| compound | symmetry | system | functional | result | experimental value |
|---|---|---|---|---|---|
| wurtzite mercury telluride | P6₃mc, no. 186 | on the lattice of CdTe | Stillinger-Weber (force field) | c44 13.00 GPa; VRH Poisson's ratio 0.343; longitudinal wave speed c_L in a polycrystal 2.745 km s⁻¹; speed of sound (shear waves, polycrystal) 1.341 km s⁻¹; Debye temperature (elastic) 138.4 K | unstrained HgTe (F-43m): Poisson's ratio 0.344 (isotropic average of measured elastic constants), longitudinal speed of sound 2.76 km/s (298 K), Debye temperature 138 K |
| Sc₂GeSiO₇ | Cm, no. 8 | - | DFT (PBEsol) | calculated E_g 4.5 eV | - |
| CdCuS₂ | P3m1, no. 156 | - | DFT (PBEsol) | formation energy from the elements -0.3 eV atom⁻¹ | - |
| HfWO5 | Pm | +1.2% uniaxial strain along [001] | DFT (PBEsol) | calculated direct band gap 0.825 eV | - |